A (10-10) slab of TaTiC2 (R-3m) (5.4 Å thick film) was studied in GGA-PBE, where its density of states within about 0.2 eV of the Fermi level equals 0.630 states/eV per atom.
The (100) surface of HfTiGe2Si2 (C2) (6.6 Å film) was studied in GGA-PBEsol (remark: doubtful: it includes the strain energy of another functional's geometry), where its surface energy equals 1.82 J/m².
GaAl3O6 (Cm) was studied in MACE-MPA-0 (machine-learned potential), where its volume equals 10.0 Å³ per atom.
As measured, AlGaO3 (alloy, R-3c) has a band gap of 6.45 eV (film, XPS energy-loss onset). Within HSE06@PBE, a (0001) slab of AlGaO3 (R-3) (17.7 Å thick film) is found to have a calculated smallest direct gap of 5.602 eV.
Within PBE+D3(BJ), Sn2TiSSe5 (Cm) is found to have a volume of 23.6 Å³ per atom.
Within GGA-PBEsol, a 2D sheet of ThTe2I2 (C2/m) (layer count 3) is found to have an electron affinity of 4.45 eV.
Within r²SCAN, a (110) slab of ThBaTe4 (C2/m) (11.4 Å thick film) is found to have an ionization potential of 5.08 eV.
A (100) slab of AgLaSb2 (P4/nmm) (6.6 Å thick film) was studied in PET-OMAD-S (machine-learned potential), where its surface energy equals 0.82 J/m².
Experimentally, MgO (Fm-3m) has an electron affinity of 1 eV. A (10-10) slab of B4 magnesia (11.4 Å thick film) was studied in GGA-PBE, where its electron affinity equals 2.53 eV.
A Pb substitutional on Ga (Pb_Ga) (6-fold site) in GaInSb2 (Cm) (1/8 substitution) was studied in LDA (remark: doubtful: it includes the strain energy of another functional's geometry), where its substitution energy equals 0.10 eV.
The (110) surface of PbSnTe2 (P4/mmm) (13.0 Å film) was studied in HSE06@PBE, where its calculated smallest direct gap equals 1.074 eV.
Neutral Se on the Te site (Se_Te) (site 3 of 4) in Ga4Te2SeS (P3m1) (periodic cell with 48 atoms) was studied in PBE+D4, where its calculated gap between filled and empty levels equals 0.031 eV.
In3GaSb4 (P-43m) was studied in WC, where its longitudinal speed of sound in a polycrystal equals 3.641 km/s, its transverse speed of sound in a polycrystal equals 1.967 km/s and its elastic Debye temperature equals 202.5 K.
Ge4SnSiN8 (I-4) was studied in GGA-PBEsol (remark: doubtful: it includes the strain energy of another functional's geometry), where its energy of mixing from Ge2SiN4 and Ge2SnN4 in the I-42d structure equals 51.90 meV/atom.
Within GGA-PBEsol, a Co substitutional on Pt (Co_Pt) in L12 Pt3Y (Pm-3m) (1/24 substitution) is found to have a lattice constant a of 4.053 Å, a mean distance from the doped site to its 12 nearest neighbours of 2.834 Å and a change in volume per atom of -0.705 %.
Within GGA-PBEsol, a neutral N monovacancy (V_N) (next to 6 Hf) in ZrHfN2 (P-3m1) (periodic cell with 32 atoms) is found to have a density of states within about 0.4 eV of the Fermi level of 0.304 states/eV per atom.